Simulation summary

Q: What does MACE-MPA-0+D3(BJ) (machine-learned potential) give for marcasite-type ruthenium diphosphide (uniaxial strain ∥ [100]: +1%)?
A: The lowest optical phonon at the zone centre (negative if imaginary) is 150.1 cm⁻¹.

Q: What does LDA give for Au4O3S3 (C2, #5) (+3% (001) biaxial strain)?
A: The lattice constant a is 11.15 Å, the lattice constant b is 4.631 Å, the lattice constant c is 8.384 Å, the density is 9.208 g/cm³, the mean distance to the nearest neighbour is 2.108 Å and the shortest distance from Au to its first shell of neighbours is 2.006 Å.

Experiment gives unstrained SrTiO3 (Pm-3m) a volume of 11.91 Å³/atom (diffraction).
Q: What does r²SCAN give for cubic STO (+3% (001) biaxial strain)?
A: The volume is 12.5 Å³ per atom.

Q: What does GGA-PBE give for bismuth scandate (R-3c, #167)?
A: The calculated band gap is 2.01 eV.

Task: estimate the rSCAN result for Al2PSb (F-43m, #216) (remark: doubtful: it includes the strain energy of another functional's geometry).
Answer: energy relative to the P-4m2 order 16.16 meV/atom

Task: estimate the GGA-PBEsol result for CdZnSn2O6 (R3) (remark: doubtful).
Answer: mean electronic relative permittivity 4.910 and long-wavelength refractive index (mean over directions) 2.216

Task: estimate the r²SCAN result for silver (R-3m, #166) (uniaxial strain ∥ [1-100]: -1.5%) (remark: doubtful).
Answer: energy relative to the unstrained cell 1.190 meV/atom

As measured, AuSn (P63/mmc) at ambient pressure has a volume of 22.35 Å³/atom (diffraction).
Q: What does MACE-MPA-0 (machine-learned potential) give for δ-AuSn (under an applied pressure of 2 GPa)?
A: The volume is 23.3 Å³ per atom.

Task: estimate the GGA-PBE result for RuNiAl2 (P4/mmm, #123) (+1.5% (001) biaxial strain).
Answer: volume 13.2 Å³ per atom

Q: What does GGA-PBE give for Pt2Si3 (P6_3/mmc, #194) (-0.75% (0001) biaxial strain)?
A: The density of states within about 0.2 eV of the Fermi level is 0.306 states/eV per atom, the energy relative to the unstrained cell is 1.707 meV/atom and the mean in-plane stress, positive in tension is -2.303 GPa.

Q: What does MACE-MPA-0 (machine-learned potential) give for LuYSc2O6 (P4/mmm, #123)?
A: The lowest optical phonon at the zone centre (negative if imaginary) is -225.9 cm⁻¹.

Q: What does LDA give for V2CP (P6_3/mmc, #194) (fixed Nb2CP cell)?
A: The density of states within about 0.2 eV of the Fermi level is 0.648 states/eV per atom.

Task: estimate the GGA-PBE result for Co5Pd3Si2Ge2 (Pmm2) (at 4.5 GPa).
Answer: calculated band gap 0.00 eV

Experimentally, MgAu (Pm-3m) has a volume of 17.48 Å³/atom (diffraction).
Task: estimate the AM05 result for B2 MgAu.
Answer: volume 17.6 Å³ per atom

Q: What does r²SCAN give for β-silicon carbide?
A: The energy relative to the R3m structure is -0.72 meV/atom.

Task: estimate the EAM (force field) result for PtPdAu2 (P2/m, #10) (uniaxial strain ∥ [100]: +1.5%).
Answer: volume 15.9 Å³ per atom

Experimentally, HfSiO4 (amorphous) has a band gap of 6.0 eV.
Task: estimate the HSE03 result for HfSiO4 (I41/amd).
Answer: calculated band gap 6.97 eV

Task: estimate the Tersoff (force field) result for GeSi13 (R3m, #160) (-2% (0001) biaxial strain).
Answer: volume 19.6 Å³ per atom

Task: estimate the GGA-PBE result for chalcopyrite copper indium diselenide (+2% (001) biaxial strain).
Answer: energy relative to the unstrained cell 3.342 meV/atom and mean in-plane stress, positive in tension 1.114 GPa

Q: What does GGA-PBE give for Ga3AlP3As (Cm, #8) (+2.4% (001) biaxial strain)?
A: The energy relative to the unstrained cell is 8.940 meV/atom and the mean in-plane stress, positive in tension is 2.773 GPa.

Task: estimate the LDA+U result for TiMo2TaTe8 (Pmm2, #25).
Answer: density of states within about 0.4 eV of the Fermi level 0.535 states/eV per atom

Q: What does LDA give for MgCdZn2O4 (Pmm2)?
A: The lowest optical phonon at the zone centre (negative if imaginary) is 70.07 cm⁻¹.

Task: estimate the GGA-PBE result for vanadium monohydride (Fm-3m, #225) (fixed CoH cell) (remark: without LO-TO splitting).
Answer: top optical phonon 1335 cm⁻¹

Task: estimate the GGA-PBEsol result for InGaAl2O6 (R3, #146) (-3.6% (10-10) biaxial strain).
Answer: energy relative to the unstrained cell 31.95 meV/atom and mean in-plane stress, positive in tension -14.53 GPa

Task: estimate the GGA-PBEsol result for HfZnO3 (R32) (+2.25% uniaxial strain along [0001], other dimensions held).
Answer: hole mass (harmonic mean over directions) 1.662 m_e, energy relative to the unstrained cell 4.074 meV/atom and uniaxial stress, positive in tension 5.224 GPa

Task: estimate the GGA-PBE result for BaPbZr2O6 (P4/mmm, #123) (-1% (001) biaxial strain).
Answer: calculated smallest direct gap 3.388 eV

Q: What does LDA give for dimanganese arsenide (P4/nmm, #129)?
A: The net moment is 1.67 μB per atom.

Q: What does PET-OMat-S (machine-learned potential) give for K5Cl4I (R-3m, #166) (remark: without LO-TO splitting)?
A: The top optical phonon is 178 cm⁻¹.

Q: What does GGA-PBEsol give for GeSiO2S2 (C2)?
A: The volume is 18.7 Å³ per atom.

Q: What does GGA-PBEsol give for ScGaN2 (Pmmn, #59)?
A: The calculated band gap is 1.43 eV.

Experiment gives GaTe0.5Se0.5 (alloy, monoclinic, C2/m) a band gap of 1.8 eV (nanostructure, photoluminescence).
Task: estimate the PBE+D4 result for Ga2TeSe (P3m1, #156) (uniaxial strain ∥ [11-20]: -1.6%).
Answer: calculated band gap 0.24 eV

Experiment gives BaCl2 (Pnma) a volume of 29.24 Å³/atom (diffraction).
Task: estimate the CHGNet 0.3.0 (machine-learned potential) result for orthorhombic BaCl2 (Pnma).
Answer: volume 30.4 Å³ per atom